r²SCAN+rVV10 gives intermetallic Mg<sub>2</sub>Ga (space group Pnma) (remark: doubtful: it includes the strain energy of another functional's geometry) a ΔE<sub>f</sub> of -0.14 eV per atom. In the lab, Mg2Ga (P-62c) shows a formation enthalpy of -35.1 kJ/mol, or -0.12126 eV/atom (referred to solid Mg and solid Ga).

GGA-PBEsol predicts that the barium nickel phosphide Ba<sub>2</sub>NiP<sub>2</sub> (space group I4/mmm) has a ΔE<sub>f</sub> of -0.61 eV per atom.

GGA-PBEsol predicts that intermetallic RhAu<sub>5</sub> (space group C2/m) has a ΔE<sub>f</sub> of 0.08 eV per atom.

SevenNet-0+D3(BJ) (machine-learned potential) gives the barium nitride Ba<sub>5</sub>N<sub>4</sub> (space group Cmce) (remark: doubtful: it relaxed to a cell whose proportions differ from the given one's by over 8%) a ΔE<sub>f</sub> of -0.41 eV per atom.

WC gives In<sub>4</sub>GaP<sub>4</sub>As (space group I-4m2) a ΔE<sub>f</sub> of -0.22 eV per atom.

DFT-LDA gives the aluminum molybdenum oxide Al<sub>6</sub>MoO<sub>12</sub> (space group R-3) (remark: doubtful: it includes the strain energy of another functional's geometry) a ΔE<sub>f</sub> of -3.04 eV per atom.

r²SCAN predicts that LaGaOSe<sub>2</sub> (space group P4/nmm) has a ΔE<sub>f</sub> of -2.00 eV per atom.

HSE predicts that ordered NaBr<sub>0.5</sub>I<sub>0.5</sub> (space group P4/mmm) has a ΔE<sub>f</sub> of -1.59 eV per atom.

WC gives intermetallic TiTa<sub>2</sub>Mo (space group F-43m) (remark: doubtful: it includes the strain energy of another functional's geometry) a ΔE<sub>f</sub> of -0.01 eV per atom.

MACE-MPA-0 (machine-learned potential) gives Rh2Cd3 (space group P-3m1) a ΔE<sub>f</sub> of -0.03 eV per atom.

r²SCAN gives D022 TiAl<sub>3</sub> a ΔE<sub>f</sub> of -0.44 eV per atom. Experimentally, TiAl3 (I4/mmm) has a formation enthalpy of -146.44 kJ/mol, or -0.37944 eV/atom (298 K).

MACE-MPA-0 (machine-learned potential) gives intermetallic Fe<sub>5</sub>Pt<sub>3</sub> (space group I4/mmm) a ΔE<sub>f</sub> of -0.16 eV per atom.

GGA-PBEsol predicts that K<sub>2</sub>Mg<sub>2</sub>SbBi (space group I-4m2) has a ΔE<sub>f</sub> of -0.54 eV per atom.

r²SCAN gives intermetallic Y<sub>3</sub>Pd<sub>2</sub>Cd<sub>4</sub> (space group C2/m) a ΔE<sub>f</sub> of -0.56 eV per atom.

HSE gives the sodium gallium sulfide NaGaS<sub>2</sub> (space group I-42d) a ΔE<sub>f</sub> of -1.07 eV per atom.

RPA@r²SCAN predicts that AuCu I (remark: doubtful: it includes the strain energy of another functional's geometry) has a ΔE<sub>f</sub> of -0.06 eV per atom. In experiments on it, the formation enthalpy is -18 kJ/mol (at 320 K, by liquid tin solution calorimetry).

r²SCAN+SOC gives intermetallic Pd<sub>3</sub>Cu<sub>3</sub>Ga<sub>2</sub> (space group Pmmm) a ΔE<sub>f</sub> of -0.37 eV per atom.

PET-OMat-S (machine-learned potential) predicts that intermetallic Y<sub>2</sub>VCo<sub>2</sub> (space group Immm) has a ΔE<sub>f</sub> of -0.17 eV per atom.

optPBE-vdW gives the magnesium aluminum lead oxide MgAl<sub>2</sub>PbO<sub>6</sub> (space group R3) a ΔE<sub>f</sub> of -2.50 eV per atom.

GGA-PBEsol predicts that the yttrium scandium indium nitride YScIn<sub>2</sub>N<sub>4</sub> (space group I-4m2) has a ΔE<sub>f</sub> of -0.88 eV per atom.

HSE gives intermetallic Mn<sub>6</sub>ZnSn (space group P-6m2) (remark: not the ground state; doubtful: it includes the strain energy of another functional's geometry) a ΔE<sub>f</sub> of 0.81 eV per atom.

PET-OMat-S (machine-learned potential) predicts that intermetallic PdAgZnTl (space group F-43m) has a ΔE<sub>f</sub> of -0.05 eV per atom.

GGA-PBEsol gives the yttrium scandium gallium nitride YSc<sub>4</sub>GaN<sub>6</sub> (space group P3m1) a ΔE<sub>f</sub> of -1.67 eV per atom.

r²SCAN gives Cu2SnSiP4 (space group I-4) a ΔE<sub>f</sub> of -0.11 eV per atom.

GGA-PBEsol predicts that the barium calcium mercury arsenide BaCaHgAs<sub>2</sub> (space group Cmc2<sub>1</sub>) has a ΔE<sub>f</sub> of -0.95 eV per atom.

r²SCAN gives Zn<sub>7</sub>S<sub>5</sub>SeTe (space group R3m) a ΔE<sub>f</sub> of -0.86 eV per atom.

DFT-LDA predicts that the barium strontium palladium oxide Ba<sub>3</sub>SrPd<sub>2</sub>O<sub>6</sub> (space group C2) (remark: doubtful: it includes the strain energy of another functional's geometry) has a ΔE<sub>f</sub> of -2.44 eV per atom.

rVV10 predicts that Mg3LaZr2 (space group P4/mmm) has a ΔE<sub>f</sub> of 0.06 eV per atom.

GGA-PBEsol predicts that Pd5AuBi4 (space group Immm) has a ΔE<sub>f</sub> of -0.18 eV per atom.

r²SCAN gives intermetallic Mn<sub>3</sub>Pb (space group Pm-3m) (remark: not the ground state) a ΔE<sub>f</sub> of 0.17 eV per atom.

r²SCAN gives paraelectric LiNbO<sub>3</sub> a ΔE<sub>f</sub> of -2.77 eV per atom. Measurements on LiNbO3 (hexagonal, R3c) find a formation enthalpy of -1365.2 kJ/mol, or -2.8299 eV/atom (298 K).

r²SCAN gives the calcium ruthenium iron germanide CaRuFeGe<sub>2</sub> (space group I-4m2) (remark: doubtful) a ΔE<sub>f</sub> of -0.44 eV per atom.